Simulation summary

[HSE06@PBE] SnSiO4 (P21), at 6 GPa: calculated electronic band gap = 4.0 eV
[PBEsol] NaYS2 (R-3m): K_0 = 49 GPa
[SevenNet-l3i5 (machine-learned potential)] MoLiKCl6 (F-43m, No. 216): V/N = 26 A^3/atom
[PBEsol] Pt2Si (P63/mmc), on the lattice of Ni2Si: D(E) averaged from about 0.2 eV below to about 0.2 eV above E_F = 0.357 states/eV per atom
[PBE] Al2ZnP2I2 (C2, No. 5), biaxial ε_∥ = +2%, (001) plane: V/N = 29 A^3/atom
[SevenNet-0 (machine-learned potential)] AlScLa2O6 (C2/m, No. 12): minimum optical phonon frequency ω_min at the Γ point (imaginary modes negative) = 62.98 1/cm
[MACE-MPA-0 (machine-learned potential)] ordered SnZr0.5Ti0.5O3 (Amm2, No. 38): ΔH_f = -2.5 eV atom⁻¹
[PBE] ZrNb2N3 (P-3m1, No. 164): ΔH_f = -1.3 eV atom⁻¹
[PBEsol] ZrSi3C4 (Pm, No. 6), under 3 GPa pressure: V/N = 12 A^3/atom
[PBEsol] HSnPS3, 2D form: valence band maximum below the vacuum level = 5.8 eV
[PBEsol] tetragonal lanthanum oxychloride (P4/nmm, No. 129), biaxial ε_∥ = +1.5%, (001) plane: V/N = 19 A^3/atom [experiment: unstrained LaOCl (P4/nmm): volume 19.46 Å³/atom (diffraction)]
[PBE] Al4Ni (C2/m, No. 12), under 5 GPa pressure: V/N = 14 A^3/atom
[RPBE] germanium monosulfide (GeS) (F-43m, No. 216) (remark: doubtful: it includes the strain energy of another functional's geometry): E − E_rocksalt = 207.1 meV per atom
[HSE06] PbSnS2 (Pmc21): calculated E_g^dir = 1.469 eV
[PBE] VNbN2 (Pmma, No. 51), biaxial ε_∥ = +1.5%, (010) plane: D(E) averaged from about 0.2 eV below to about 0.2 eV above E_F = 0.316 states/eV per atom, E(ε) − E(0) = 8.857 meV per atom, average in-plane stress (tensile positive) = 9.694 GPa
[SevenNet-0 (machine-learned potential)] ordered Ge0.25Si0.75O2 (Cmmm, No. 65): V/N = 8 A^3/atom
[r2SCAN] wurtzite aluminum nitride (P6_3mc, No. 186): m_e* = 0.31 m_0
[SevenNet-l3i5 (machine-learned potential)] Sn3TiS8 (R-3m, No. 166): minimum optical phonon frequency ω_min at the Γ point (imaginary modes negative) = 51.97 1/cm
[r2SCAN] MoTiHf2Si4 (Pm, No. 6), biaxial ε_∥ = -1%, (001) plane: D(E) averaged from about 0.2 eV below to about 0.2 eV above E_F = 0.450 states/eV per atom, E(ε) − E(0) = 2.990 meV per atom, average in-plane stress (tensile positive) = -2.974 GPa
[PBEsol] Cu2NiCo2 (P3m1, No. 156), ε_[0001] = +1.5%, uniaxial: mean ε_trans = -0.322 %
[MACE-MPA-0 (machine-learned potential)] Co3Mn (Pm-3m, No. 221) (remark: not the ground state): total energy with respect to the Pmmm structure = -16.63 meV per atom
[MACE-MPA-0 (machine-learned potential)] CuCaOS (Pmmm, No. 47): V/N = 17 A^3/atom
[LDA] CoFeMn2 (Pmmm, No. 47): maximum distance from Fe to its first-shell neighbors = 2.777 Å
[PBE] MnCrP2 (P-3m1): density = 5.647 g/cm^3, average nearest-neighbor distance = 2.315 Å, lattice parameter a = 3.147 Å, lattice parameter c = 5.791 Å, average nearest-neighbor distance at the 6-coordinate Cr site = 2.340 Å
[PBEsol] bismuth oxyselenide (Bi2O2Se) (I4/mmm, No. 139): K_0 = 88 GPa
[PBEsol] Ti8CN3 (C222, No. 21), biaxial ε_∥ = +2%, (001) plane: V/N = 13 A^3/atom
[PBEsol] Sc2V2GeSi (P4mm): V/N = 16 A^3/atom
[PBEsol] ScRuGe (P-62m): D(E) averaged from about 0.2 eV below to about 0.2 eV above E_F = 0.313 states/eV per atom
[PBEsol] Ga5AlP6 (Cm), +1.5% biaxial strain in the (001) plane: m_e* = 0.29 m_0
[SevenNet-l3i5 (machine-learned potential)] WFeSr3O7 (I4mm, No. 107), shear strain of +1.8% between the [001] and [110] directions: E(ε) − E(0) = 0.717 meV per atom, τ = 0.894 GPa
[PBEsol] ordered Zr0.5Ti0.5N (C2/m, No. 12): ΔH_f = -1.9 eV atom⁻¹
[PBEsol] Al2Ni (C2/m, No. 12), biaxial ε_∥ = -2.25%, (001) plane: maximum distance from Ni to its first-shell neighbors = 2.828 Å, relative change in the (001) interplanar spacing = 2.040 %